Simulation summary

When HfSnSe2Te2 (P3m1) (on the lattice of HfTiSe2Te2) is calculated with rev-vdW-DF2, the mean density of states in a window of roughly ±0.4 eV centred on E_F is 0.396 states/eV per atom.
When MnCo3Pt2Ni2 (P-4m2) is calculated with DFT (LDA), the ΔH_f is -0.04 eV/atom.
When AgInSeTe (R3m) (+2.4% biaxial strain in the (0001) plane, other dimensions held) is calculated with TM, the mean density of states in a window of roughly ±0.2 eV centred on E_F is 0.265 states/eV per atom, the elastic strain energy is 11.72 meV/atom and the mean in-plane stress (negative in compression) is 2.448 GPa.
When NbWCr2 (Fm-3m) is calculated with optB86b-vdW, the ΔH_f is 0.02 eV/atom.
We ran DFT-PBEsol on Be4OsGe (F-43m) and found that its average volume per atom is 9.5 Å3/atom.
When WVRe2Te8 (Imm2) is calculated with r²SCAN+rVV10, the ΔH_f is -0.03 eV/atom.
When In4NAsBi2 (P3m1) (using the In4NAsSb2 cell parameters) is calculated with SCAN, the mean density of states in a window of roughly ±0.2 eV centred on E_F is 0.273 states/eV per atom.
In experiments on H4MnAs3NS6 (R3), the volume is 17.63 Å³/atom (93 K, diffraction). We ran DFT-r2SCAN on H4MnAs3NS6 (R3) and found that its average volume per atom is 18.3 Å3/atom.
We ran TM on MnCo2 (Fd-3m) and found that its calculated E_gap is 0.00 eV.
We ran DFT-HSE06 on Nb2Mo2SeTe7 (P3m1) (remark: doubtful: it includes the strain energy of another functional's geometry) and found that its ΔH_f is -0.45 eV/atom.
We ran AM05 on TiNbNi2Zn2 (P-3m1) and found that its calculated E_gap is 0.00 eV.
We ran DFT-r2SCAN on Ti4CoCu (P4/mmm) (+0.5% biaxial strain in the (110) plane) and found that its mean density of states in a window of roughly ±0.2 eV centred on E_F is 0.606 states/eV per atom, its electron spin polarization in an energy window around E_F is 3.59 %, its largest local spin magnetic moment μ_spin is 1.178 μB, its elastic strain energy is 0.392 meV/atom and its mean in-plane stress (negative in compression) is 1.032 GPa.
When Y2CuO4 (I4/mmm) is calculated with DFT-PBEsol, the average volume per atom is 12.1 Å3/atom.
When Mn6ZnSn (Pm) is calculated with DFT-r2SCAN, the mean density of states in a window of roughly ±0.2 eV centred on E_F is 0.579 states/eV per atom, the electron spin polarization in an energy window around E_F is -2.60 % and the largest local spin magnetic moment μ_spin is 3.991 μB.
When MoRh6Sn (P4/mmm) is calculated with SevenNet-0 (machine-learned potential), the c44 is 70.86 GPa, the VRH Poisson's ratio is 0.385, the polycrystalline longitudinal elastic wave velocity v_l is 5.267 km s⁻¹, the S-wave velocity of the polycrystalline material is 2.280 km s⁻¹ and the Θ_D (elastic) is 310.1 K.
When Ta3Co (Cmcm) is calculated with GAM, the calculated E_gap is 0.00 eV.
When Cs2CuRhF6 (Fm-3m) is calculated with DFT-HSE06, the calculated E_g (direct) is 2.663 eV and the median optical transition energy E_med is 12.33 eV.
We ran HSE06+D3(BJ) on C26H12Se8 (P-1) and found that its electron effective mass is 3.03 m₀.
When Pt5PbGe (P4/mmm) is calculated with HSEsol, the mean density of states in a window of roughly ±0.2 eV centred on E_F is 0.105 states/eV per atom, the Voigt–Reuss–Hill shear modulus is 72.97 GPa, the E_VRH is 197.0 GPa, the c11 is 300.2 GPa, the c12 is 208.3 GPa and the c13 is 163.5 GPa.
We ran DFT-HSE06 on AlYMg2 (Fm-3m) and found that its calculated E_gap is 0.00 eV.
We ran DFT-HSE06 on SrCaP4 (C2) (under an applied pressure of 3 GPa) and found that its calculated E_gap is 0.00 eV.
When LaHAt2 (R3m) (using the LaFAt2 cell parameters) is calculated with HSE06+D3, the calculated E_g (direct) is 3.680 eV, the Voigt–Reuss–Hill shear modulus is 8.56 GPa, the E_VRH is 21.11 GPa, the c11 is 54.90 GPa, the c12 is 12.13 GPa and the c13 is 2.15 GPa.
When PtZrVTe6 (Cm) is calculated with rVV10, the magnetization M is 0.16 μB/atom.
We ran DFT-HSE06 on CsNa2Sb (Fm-3m) and found that its calculated E_gap is 1.25 eV.